First-principles data

Q: What does vdW-DF-C09 give for MoAl₂ (space group I4/mmm)?
A: The volume is 15 Å³/atom.

Task: estimate the PBE+U result for LuCr₄Mn₃O₁₂ (space group Im-3).
Answer: formation energy -2.4 eV/atom

Q: What does DFT (r2SCAN) give for ScCu3Se3 (space group R-3) (+1.5% biaxial strain in the (0001) plane)?
A: The lattice constant a is 6.920 Å, the lattice constant c is 19.13 Å, the density is 5.933 g/cm³, the mean distance to the nearest neighbour is 2.460 Å, the shortest distance from Sc to its first shell of neighbours is 2.745 Å and the longest distance from Sc to its first shell of neighbours is 2.758 Å.
Measurements on unstrained ScCu3Se3 (trigonal, Cu2Gd2/3Se2 type) find a density of 6.34 g/cm³ (X-ray).

Task: estimate the DFT (r2SCAN) result for ordered ZnSe₀.₇₅Te₀.₂₅ (space group P3m1).
Answer: formation energy -0.7 eV/atom

Task: estimate the DFT (PBEsol) result for ordered Mg₀.₂Zn₀.₈S₀.₈Se₀.₂ (space group R3m) (+1.5% [1-100] uniaxial strain, lateral dimensions fixed).
Answer: electron effective mass 0.16 m_e

Task: estimate the MACE-MPA-0+D3(BJ) (machine-learned potential) result for phenacite-type germanium nitride (uniaxial strain ∥ [1-100]: +1.2%).
Answer: energy relative to the unstrained cell 0.799 meV/atom and uniaxial stress, positive in tension 1.900 GPa

Task: estimate the SevenNet-0 (machine-learned potential) result for Ta₃Hf₂ZrSb₂ (space group Pm).
Answer: shear modulus (Hill average) 42.17 GPa and Young's modulus (Hill average) 115.3 GPa

Task: estimate the DFT (PBE) result for SrHfBi2Sb4 (space group P4/mmm) (remark: doubtful: the k-mesh, or the interpolation on it, may be too coarse).
Answer: density of states at the Fermi level 0.695 states/eV per atom

Q: What does PBEsol+D3 give for InGaPAs (space group Cm) (-2.25% biaxial strain in the (001) plane, other dimensions held)?
A: The energy relative to the unstrained cell is 12.60 meV/atom and the mean in-plane stress, positive in tension is -3.958 GPa.

Q: What does rev-vdW-DF2 give for CuSn₃O₄ (space group P4mm)?
A: The volume is 17 Å³/atom.

Task: estimate the PET-OMat-S (machine-learned potential) result for Fe₂CoMn (space group R3m) (remark: without LO-TO splitting).
Answer: highest zone-center phonon 266 cm-1

Q: What does SevenNet-0 (machine-learned potential) give for Cs5RbI6 (space group P-3m1) (remark: without LO-TO splitting)?
A: The highest zone-center phonon is 68 cm-1.

Task: estimate the DFT (PBEsol) result for Au₃Cu₅O₄ (space group C2).
Answer: mean distance from the Au site to its first shell of neighbours 2.182 Å

Q: What does DFT (r2SCAN) give for CsRbAgInI₆ (space group F-43m) (remark: doubtful: it includes the strain energy of another functional's geometry)?
A: The formation energy is -1.1 eV/atom.

Q: What does DFT (PBE) give for In2ScAlO6 (space group Cm) (-3% uniaxial strain along [100])?
A: The volume is 12 Å³/atom.

Task: estimate the DFT (PBE) result for chalcopyrite magnesium silicon phosphide (under biaxial strain of +1.5% in the (001) plane).
Answer: volume 21 Å³/atom
In experiments on unstrained MgSiP2 (I-42d), the volume is 20.65 Å³/atom (diffraction).

Q: What does LAK give for BaMgTe₄ (space group P2₁/c)?
A: The formation energy is -0.9 eV/atom.

Q: What does rev-vdW-DF2 give for NiSnS₃ (space group R3m)?
A: The volume is 18 Å³/atom.

Q: What does DFT (PBE) give for In₂Ga₄As₅Sb (space group P3m1) (uniaxial strain ∥ [11-20]: +1%)?
A: The volume is 27 Å³/atom.

Task: estimate the DFT (PBE) result for Fe₇Co₄Pt₃ (space group P4/mmm).
Answer: density 11.39 g/cm³, mean distance to the nearest neighbour 2.536 Å, lattice constant a 2.783 Å, lattice constant c 22.80 Å and mean distance from the Pt site to its 14 nearest neighbours 2.846 Å

Q: What does DFT (r2SCAN) give for PtSi (platinum silicide) (space group Pm-3m) (at 12 GPa)?
A: The volume is 14 Å³/atom.
When PtSi (Pnma) at ambient pressure is measured, the volume is 14.79 Å³/atom (diffraction).

Q: What does DFT (PBEsol) give for Ag₂Br₃ (space group R-3c)?
A: The density of states within about 0.2 eV of the Fermi level is 1.108 states/eV per atom.

Task: estimate the DFT (PBE) result for MoFe₂Al (space group I4/mmm) (under biaxial strain of -3% in the (001) plane).
Answer: lattice constant a 4.068 Å, lattice constant c 5.930 Å, density 7.942 g/cm³, mean distance to the nearest neighbour 2.517 Å, shortest distance from Mo to its first shell of neighbours 2.517 Å and longest distance from Mo to its first shell of neighbours 2.517 Å

Q: What does PET-OMAD-S (machine-learned potential) give for AuBiS₂ (space group P3m1)?
A: The volume is 26 Å³/atom.